1. Au5Ag4 [I4/mmm], (1 0 0) surface plane, t_film = 17.3 Å: DFT-HSE06 (remark: doubtful: it includes the strain energy of another functional's geometry) surface energy γ 1.03 J m⁻²
2. In2MnNiO6 [P21/c]: DFT-HSE06 calculated energy band gap 2.92 eV
3. V3O7 [Pmmn], neutral oxygen-site vacancy (site 1 of 3), 40-atom simulation cell: MS1 calculated maximum gap around the Fermi energy 1.454 eV, calculated energy gap between occupied and unoccupied states 0.128 eV
4. HfSeTe, sheet: DFT-PBEsol work function φ 4.93 eV
5. ScHfZr6 [Amm2], neutral hafnium-on-scandium antisite defect, 32-atom simulation cell, with respect to the elemental phases: r2SCAN+SOC (remark: doubtful: it includes the strain energy of another functional's geometry) ΔE_f 0.11 eV
6. Fe13Si2 [C2/m], (100) surface, 11.3 Å film: TASK calculated energy band gap 0.00 eV
7. InGa2N2As [Imm2], (010) surface, 5.4 Å film: r2SCAN+rVV10 (remark: doubtful) work function φ 4.09 eV
8. Zr3TiO8 [Cmmm]: r2SCAN+D3(BJ)-ATM E_f -3.59 eV atom⁻¹
9. AuCu3Sn4 [P-3m1], (10-10) surface plane, t_film = 10.8 Å: DFT-r2SCAN calculated energy band gap 0.00 eV
10. W2MoS4Te2 [Cm], sheet, 2-layer: rev-vdW-DF2 (remark: doubtful) electron affinity 3.50 eV
11. NaO2Cl [C2/c]: DFT-HSE06 unit cell dimension a 6.562 Å, b lattice parameter 6.571 Å, c lattice constant 6.470 Å, D_calc 2.411 g/cm^3, mean nearest-neighbor separation 1.775 Å, cell angle beta (conventional cell) 116.7 deg [experiment: b = 6.442 Å (diffraction, on the paper's own axes), density 2.5 g/cm³]
12. La3Cu3Al [P2_1/m], neutral lanthanum-site vacancy (15-fold site), 28-atom simulation cell, with respect to the elemental phases: r2SCAN+rVV10 ΔE_f 2.26 eV
13. BaAu3Bi3 [P63/m], (0001) surface, 4.8 Å film: DFT-PBEsol (remark: doubtful) density of states N(E) averaged over approximately E_F ± 0.2 eV 0.505 states/eV per atom
14. HfZrSbAs [P-6m2], neutral Hf vacancy, 32-atom cell, from the pure elements: DFT-r2SCAN ΔE_f 2.20 eV
15. La3GeSe2 [Immm], neutral native lanthanum interstitial, 30-atom simulation cell: DFT-r2SCAN largest host-atom relaxation distance 0.382 Å
16. LaPt4CuGa2 [R-3m], (11-20) surface plane, t_film = 4.2 Å: PET-OMat-S (machine-learned potential) surface energy γ 1.13 J m⁻²